DFT results

We ran HSE06 on trigonal In5GaN6 [P31m, no. 157] and found that its E_f is -0.02 eV per atom.

We ran HSE06+D3(BJ) on monoclinic H4SnN2F2 [C2/m, no. 12] and found that its cell volume per atom is 9.3 Å³ per atom. As measured, it has a volume of 9.46 Å³/atom (293 K, diffraction).

When chalcopyrite ZnGeSb2 [I-42d, no. 122] is calculated with HSE06, the calculated band gap is 0.49 eV.

When cubic MnZrF6 (manganese hexafluorozirconate) [Fm-3m, no. 225] (keeping the MnTiF6 lattice) is calculated with r2SCAN, the min. optical phonon freq. at Γ (imag. as negative) is -132.1 1/cm.

We ran r²SCAN+D3(BJ)-ATM on monoclinic Li2PdO3 [C2/m, no. 12] and found that its min. optical phonon freq. at Γ (imag. as negative) is 198.1 1/cm, its direction-averaged optical dielectric constant is 6.046 and its n∞ (orientational average) is 2.459.

We ran rMGGAC on orthorhombic W3TaSe4Te4 [Pmm2, no. 25] and found that its density of states N(E) averaged over approximately EF ± 0.4 eV is 0.223 states/eV per atom.

We ran PET-MAD-S 1.6 (machine-learned potential) on orthorhombic GaAlB2P4 [Amm2, no. 38] (-1% biaxial strain parallel to (001)) and found that its strain-induced change in total energy is 2.092 meV per atom and its half-trace of the in-plane stress tensor (compression negative) is -2.170 GPa.

We ran rev-vdW-DF2 on trigonal ZnAl2SnO6 [P-3m1, no. 164] and found that its min. optical phonon freq. at Γ (imag. as negative) is 53.76 1/cm.